Computed values

According to PET-MAD-S 1.6 (machine-learned potential), HfNF (space group P-1) has an arithmetic mean of the Voigt and Reuss shear moduli of 47.02 GPa, a VRH Young's modulus of 124.1 GPa, a Poisson's ratio (Voigt–Reuss–Hill average) of 0.319, a longitudinal acoustic velocity (polycrystalline average) of 4.524 km/s, an aggregate shear-wave velocity VS of 2.330 km/s and a Debye temperature ΘD from the average sound velocity of 326.1 K.
At the DFT (PBEsol) level, NiAs-type CuSn (10-10) (3.6 Å slab) shows a density of electronic states g(E) within roughly 0.2 eV on either side of the Fermi level of 0.513 states/eV per atom.
According to r2SCAN meta-GGA, ordered MgW0.5Mo0.5O4 (space group C2) (remark: doubtful) has a hole effective mass (harmonic mean over directions) of 1.473 mₑ.
According to PBE+D3, AlInO3 (10-10) (space group P6_3/mmc) (11.3 Å slab) has a calculated lowest direct bandgap of 1.440 eV.
At the DFT (PBEsol) level, NiTeSe (11-20) (space group P3m1) (7.4 Å slab) shows a nearest-neighbor distance averaged over all atoms of 2.366 Å, a film thickness (nucleus to nucleus) of 5.831 Å and a closest atom–atom distance of 2.294 Å.
According to r2SCAN meta-GGA, V2BiLuO8 (space group I-4) has a theoretical density of 7.043 g cm⁻³, a nearest-neighbor distance averaged over all atoms of 1.836 Å, an a-axis length of 5.056 Å, a unit-cell parameter c of 11.32 Å, a mean Lu–neighbor distance (8 nearest neighbors) of 2.348 Å and a mean Bi–neighbor distance (8 nearest neighbors) of 2.431 Å.
When AlN (P63mc) is measured, the ionisation energy is 9.5 eV (air-exposed epitaxial film, unchanged after sputter and anneal, synchrotron ARUPS). At the DFT-LDA level, an isolated sheet of AlN (space group P-6m2) (2L) (remark: doubtful) shows a VBM depth below vacuum of 5.87 eV.
According to PET-OMat-S (machine-learned potential), Cd2ZnMg3Te6 (space group P31m) has an aggregate shear-wave velocity VS of 1.729 km/s and a Debye temperature ΘD from the average sound velocity of 177.7 K.
At the DFT (PBEsol) level, PtNa2H6 (111) (space group Fm-3m) (12.5 Å slab) shows an EA of 2.12 eV.
At the r2SCAN meta-GGA level, a slab cut parallel to the (110) plane of Co2MnSi (ca. 8 Å thick, outermost cobalt exchanged for rhodium) shows a calculated electronic band gap of 0.00 eV.
According to DFT (PBE), Al3Co2 (100) (space group C2/m) (14.8 Å slab) has a calculated electronic band gap of 0.00 eV.
In experiments on PdScSb (F-43m), the band gap is 0.23 eV. According to WC, half-Heusler PdScSb (space group F-43m) has a calculated electronic band gap of 0.27 eV.
At the PBE+D3(BJ) level, an isolated sheet of 1T-TiSe2 (4L) shows a cleaving energy of 0.62 J/m².
According to WC, the V_P[0] defect (site 3 of 5) in Al3Ga3P5As (space group P3m1) (36-atom supercell, referenced to the pure elements) (remark: doubtful: it includes the strain energy of another functional's geometry) has an E_f of 3.88 eV.
At the PET-OMat-S (machine-learned potential) level, InGaBAl3N6 (space group Cm) (remark: doubtful: the cell and its end members may not have kept one structure) shows a formation energy referenced to the P1 phases of InGa2Al3N6 and InB2Al3N6 of 66.69 meV/atom.
At the PBEsol+U level, ordered Hf0.5Ti0.5VO4 (space group Cmm2) shows a maximum atom-resolved spin moment of 1.098 μB.